Calculated properties

| Formula | Space group | Case | Method | Remark | Result | lab value |
|---|---|---|---|---|---|---|
| MoO3 | - | Ta substituting for Mo in a sheet, 25% Ta | PBE | - | theoretical widest gap in the density of states around E<sub>F</sub> 1.200 eV; theoretical gap between the highest occupied and lowest unoccupied levels 0.332 eV | - |
| Ba<sub>2</sub>Zr<sub>7</sub>O<sub>16</sub> | R-3, No. 148 | Ta on the Zr site (6-fold site), 1 out of 7 | RPBE | - | theoretical widest gap in the density of states around E<sub>F</sub> 3.687 eV; theoretical gap between the highest occupied and lowest unoccupied levels 0.000 eV | - |
| antimonic oxide | C2/c, No. 15 | - | HSE06@PBE | - | theoretical widest gap in the density of states around E<sub>F</sub> 2.239 eV; theoretical gap between the highest occupied and lowest unoccupied levels 2.239 eV | Sb2O5 (phase not stated): band gap 3.0 eV (anodic passive film on the metal) |
| WMoS2Te2 | P-6m2 | Ta substituting for Mo, 1 in 4 | optB88-vdW | - | theoretical widest gap in the density of states around E<sub>F</sub> 0.294 eV; theoretical gap between the highest occupied and lowest unoccupied levels 0.000 eV | - |
| nickelous oxide | R-3m, No. 166 | Bi on the Ni site, -3% (0001) epitaxial strain, dopant fraction 1/14 | PBE | doubtful: the moment doesn't fit the electron count, so bands are partly filled on this k-mesh | theoretical widest gap in the density of states around E<sub>F</sub> 0.493 eV; theoretical gap between the highest occupied and lowest unoccupied levels 0.000 eV | undoped NiO (R-3m): band gap 3.5 eV (4 K, optical reflectivity) |
| LiAg3O2 | Ibam | - | mBJ | - | theoretical widest gap in the density of states around E<sub>F</sub> 1.394 eV; theoretical gap between the highest occupied and lowest unoccupied levels 1.394 eV | - |
| Mg<sub>2</sub>SSe | R-3m, No. 166 | - | HSE06@PBE | - | theoretical widest gap in the density of states around E<sub>F</sub> 2.877 eV; theoretical gap between the highest occupied and lowest unoccupied levels 2.877 eV | - |
| zinc-blende GaAs | F-43m | - | HSE06@PBE | - | theoretical widest gap in the density of states around E<sub>F</sub> 1.108 eV; theoretical gap between the highest occupied and lowest unoccupied levels 1.108 eV | band gap 1.43 eV (zincblende) |
| M-yttrium orthotantalate | - | - | HSE06@PBE | - | theoretical widest gap in the density of states around E<sub>F</sub> 5.921 eV; theoretical gap between the highest occupied and lowest unoccupied levels 5.921 eV | band gap 5.0 eV (transmittance) |
| Si8Ge7Sn | Cm | - | HSE06 | - | theoretical widest gap in the density of states around E<sub>F</sub> 0.687 eV; theoretical gap between the highest occupied and lowest unoccupied levels 0.687 eV | - |
| argutite (germanium(IV) oxide) | - | (001) biaxial strain, ε<sub>∥</sub> = -2% | HSE06 | - | theoretical widest gap in the density of states around E<sub>F</sub> 3.281 eV; theoretical gap between the highest occupied and lowest unoccupied levels 3.281 eV | unstrained GeO2 (rutile, P42/mnm): band gap 4.68 eV (10 K, optical absorption) |
| 3C-carborundum | - | B on the C site, 1 out of 16 | HSE06+D3(BJ) | - | theoretical widest gap in the density of states around E<sub>F</sub> 1.617 eV; theoretical gap between the highest occupied and lowest unoccupied levels 0.000 eV; net μ<sub>spin</sub> per cell 1 μ_B; largest local spin magnetic moment μ<sub>spin</sub> 0.154 μ_B | undoped SiC (3C, F-43m): band gap 2.2 eV (298 K) |
| hafnium zirconate | P-4m2, No. 115 | neutral vacant Zr site, 24-atom supercell | PBE0@PBE | - | theoretical widest gap in the density of states around E<sub>F</sub> 3.444 eV; theoretical gap between the highest occupied and lowest unoccupied levels 2.266 eV; net μ<sub>spin</sub> per cell 4 μ_B; largest local spin magnetic moment μ<sub>spin</sub> 0.416 μ_B | - |
| PbGe3O8 | Immm | Ga substituting for Ge (site 2 of 2), 1 in 6 | PW91 | - | theoretical widest gap in the density of states around E<sub>F</sub> 0.313 eV; theoretical gap between the highest occupied and lowest unoccupied levels 0.000 eV | - |
| rutile zinc(II) fluoride | - | neutral vacant Zn site, 24-atom supercell | r2SCAN | - | theoretical widest gap in the density of states around E<sub>F</sub> 4.756 eV; theoretical gap between the highest occupied and lowest unoccupied levels 0.000 eV | undoped ZnF2 (P42/mnm): band gap 7.0 eV |
| W<sub>4</sub>Se<sub>5</sub>Te<sub>3</sub> | Pm, No. 6 | neutral vacant Se site (site 4 of 5), 24-atom supercell | rVV10 | - | theoretical widest gap in the density of states around E<sub>F</sub> 0.476 eV; theoretical gap between the highest occupied and lowest unoccupied levels 0.476 eV | - |
| HfTiSi2O8 | I-4m2 | P substituting for O (site 2 of 2), 1 in 24 | PBE | - | theoretical widest gap in the density of states around E<sub>F</sub> 0.924 eV; theoretical gap between the highest occupied and lowest unoccupied levels 0.546 eV | - |
| BiSb<sub>3</sub>Te<sub>6</sub> | - | 2D sheet | HSE06@PBE | - | theoretical widest gap in the density of states around E<sub>F</sub> 1.080 eV; theoretical gap between the highest occupied and lowest unoccupied levels 1.080 eV | - |
| bismuth tellurium iodide | P3m1, No. 156 | neutral vacant Bi site, 27-atom supercell | HSE06 | - | theoretical widest gap in the density of states around E<sub>F</sub> 1.083 eV; theoretical gap between the highest occupied and lowest unoccupied levels 0.445 eV; net μ<sub>spin</sub> per cell 3 μ_B; largest local spin magnetic moment μ<sub>spin</sub> 0.499 μ_B | BiTeI (trigonal layered ambient-pressure phase, P3m1): band gap 0.38 eV |
| Ga<sub>7</sub>P<sub>5</sub>As<sub>2</sub> | Cm, No. 8 | Si on the P site (site 5 of 5), 1 out of 15 | revPBE | - | theoretical widest gap in the density of states around E<sub>F</sub> 0.929 eV; theoretical gap between the highest occupied and lowest unoccupied levels 0.000 eV | - |
| LiCuBr<sub>2</sub> | Pmn2<sub>1</sub>, No. 31 | Cd on the Cu site, dopant: Cd, 25% | PBE0 | doubtful: the moment doesn't fit the electron count, so bands are partly filled on this k-mesh | theoretical widest gap in the density of states around E<sub>F</sub> 1.089 eV; theoretical gap between the highest occupied and lowest unoccupied levels 0.000 eV; net μ<sub>spin</sub> per cell 0.750 μ_B; largest local spin magnetic moment μ<sub>spin</sub> 0.249 μ_B | - |
| BN | - | C substituting for N in a sheet, 1 in 16 | PBEsol | - | theoretical widest gap in the density of states around E<sub>F</sub> 3.503 eV; theoretical gap between the highest occupied and lowest unoccupied levels 0.562 eV | - |
| CdZnSe<sub>2</sub> | R3m, No. 160 | - | PBEsol | - | theoretical widest gap in the density of states around E<sub>F</sub> 0.488 eV; theoretical gap between the highest occupied and lowest unoccupied levels 0.488 eV | CdZnSe2 (alloy, F-43m): band gap 2.1 eV (experimental value quoted from Adachi's 2009 compilation) |
| InGa<sub>3</sub>GeO<sub>8</sub> | P1, No. 1 | - | LAK | - | theoretical widest gap in the density of states around E<sub>F</sub> 2.833 eV; theoretical gap between the highest occupied and lowest unoccupied levels 2.833 eV | - |